First-principles data

## hexagonal gallium mononitride, (10-10) surface, slab thickness = 11.0 Å
PBEsol results
theoretical bandgap energy: 1.62 eV
experiment: bulk GaN (wurtzite, P63mc): band gap 3.4 eV (optical)

## Bi2Te3 [R-3m], sheet, 2 layers
PBE0@PBE results
theoretical bandgap energy: 1.32 eV
experiment: Bi2Te3 (rhombohedral tetradymite, R-3m): band gap 0.14 eV (film, 10 layers, 300 K, ARPES)

## yttrium platinum bismuth (YPtBi) [F-43m, no. 216]
PBEsol results
theoretical bandgap energy: 0.00 eV

## W₂Ni₃Si Laves phase, (10-10) surface, slab thickness = 8.2 Å
PBE results
theoretical bandgap energy: 0.00 eV

## Mn₃FePt₅Ni₇ [P2, no. 3]
PBEsol results
theoretical bandgap energy: 0.00 eV

## TaVN₂ [P321, no. 150]
vdW-DF-cx results
theoretical bandgap energy: 0.00 eV

## W₂MoS₆ [Cm, no. 8]
GLLB-SC results
theoretical bandgap energy: 1.33 eV

## In₃AlP₃As [Aem2, no. 39]
HSE06@PBE results
theoretical bandgap energy: 1.64 eV

## Al₅GaN₆ [P31m, no. 157], (10-10) surface, slab thickness = 4.7 Å
LDA results
theoretical bandgap energy: 1.98 eV

## Hg₂PBr [R3m, no. 160], (11-20) surface, slab thickness = 8.7 Å
PBE results
theoretical bandgap energy: 1.37 eV

## m-hafnium(IV) oxide, (001) surface, slab thickness = 10.3 Å
PBE results
theoretical bandgap energy: 3.65 eV
experiment: bulk HfO2 (monoclinic, P21/c): band gap 5.7 eV

## Bi₂IBr [C2/m, no. 12]
r2SCAN results
theoretical bandgap energy: 0.76 eV
experiment: BiBr0.5I0.5 (alloy, C2/m): band gap 0.1 eV (77 K, laser ARPES on cleaved)

## Ga₂SeS [P3m1, no. 156], 2D sheet, 3-layer slab
HSE06@PBE results
theoretical bandgap energy: 2.12 eV

## Hf₂N₂O [C2/m, no. 12], (100) surface, slab thickness = 17.8 Å
PBEsol results
theoretical bandgap energy: 1.92 eV

## GeSiO4 [Cmmm]
r2SCAN+rVV10 results
theoretical bandgap energy: 3.69 eV

## In4Se3S [Cm], sheet, 2 layers
r2SCAN+D3(BJ) results
theoretical bandgap energy: 1.57 eV

## Hf₃TiCN₃ [P4mm, no. 99], (110) surface, slab thickness = 9.0 Å
r2SCAN+rVV10 results
theoretical bandgap energy: 0.00 eV

## aluminium nitride (AlN) [Fm-3m, no. 225], (001) surface, slab thickness = 8.1 Å
PBE results
theoretical bandgap energy: 3.45 eV
experiment: bulk AlN (P63mc): band gap 5.9 eV

## ilmenite NaBiO3 [R-3], (11-20) surface, 8.4 Å film
r2SCAN results
theoretical bandgap energy: 1.35 eV
experiment: bulk NaBiO3 (R-3): optical gap 2.6 eV (at an unstated temperature)

## antimonselite (diantimony triselenide), 2D sheet, 2-layer slab
HSE06@PBE results
theoretical bandgap energy: 1.23 eV
experiment: bulk Sb2Se3 (orthorhombic, Pnma): band gap 1.2 eV (0 K, approximate)

## CdHgS₂ [P3m1, no. 156], (11-20) surface, slab thickness = 4.2 Å
HSE06 results
theoretical bandgap energy: 2.85 eV

## CdHgSe₂ [P3m1, no. 156]
HSE06 results
theoretical bandgap energy: 0.51 eV

## Ga2Al2P3As [Cm]
GW (G0W0@PBE) results
theoretical bandgap energy: 2.06 eV

## diniobium pentoxide (Nb₂O₅) [Pmmn, no. 59], (010) surface, slab thickness = 12.9 Å
HSE06@PBE results
theoretical bandgap energy: 3.32 eV
experiment: bulk Nb2O5 (phase not stated): band gap 3.48 eV